Computed values

With rSCAN, we obtain for face-centered cubic W a cell volume per atom of 16 Å3/atom. Measurements on W (Im-3m) find a volume of 15.85 Å³/atom (298 K, diffraction).
Calculations on orthorhombic MoWO₅ [Pmma, no. 51] with GGA-PBE yield a cell volume per atom of 12 Å3/atom.
Calculations on Sc3In2N5 [R-3m] with PET-OMat-S (machine-learned potential) yield a cell volume per atom of 12 Å3/atom.
Calculations on orthorhombic Pt₄Pd₂Ge₃ [Amm2, no. 38] with PET-OMat-S (machine-learned potential) yield a cell volume per atom of 16 Å3/atom.